First-principles data

r²SCAN0 gives ordered Al$_{0.5}$Ga$_{0.5}$As (space group Pmn2$_{1}$, #31) a calculated lowest direct band-gap energy E$_{dir}$ of 2.755 eV.
r2SCAN meta-GGA gives Al$_{4}$N$_{3}$P (space group Amm2, #38) an average volume per atom of 13 Å^3/atom.
DFT (PBE) predicts that ordered Ge$_{0.75}$Si$_{0.25}$O$_{2}$ (space group Cc, #9) has an E$_{form}$ of -1.8 eV atom⁻¹.
r2SCAN meta-GGA gives CaTiO3 (space group Pm-3m) (on the lattice of CaZrO3) (remark: doubtful) an effective mass of electrons of 0.71 m₀.
DFT (PBE) predicts that Pd$_{5}$Mg$_{3}$ (space group Pbam, #55) has an average volume per atom of 16 Å^3/atom.
PBE+D3 gives alpha-Sn (space group Fd$\bar{3}$m, #227) an average volume per atom of 36 Å^3/atom. In experiments on Sn (Fd-3m), the volume is 34.19 Å³/atom (diffraction).
PBE+D3(BJ) predicts that Cs2CdPbBr6 (space group Fm-3m) (-1% biaxial strain in the (001) plane) has a calculated lowest direct band-gap energy E$_{dir}$ of 2.491 eV.
DFT (PBEsol) predicts that GaAl$_{2}$Sb$_{3}$ (space group P3m1, #156) has a stiffness matrix element C33 of 103.5 GPa, a stiffness matrix element C44 of 26.11 GPa, a Hill-averaged Poisson ratio of 0.266, a hardness (Vickers, empirical estimate) of 4.464 GPa, a v$_{L}$ (polycrystal) of 4.463 km s⁻¹ and a v$_{t}$ (polycrystal) of 2.521 km s⁻¹.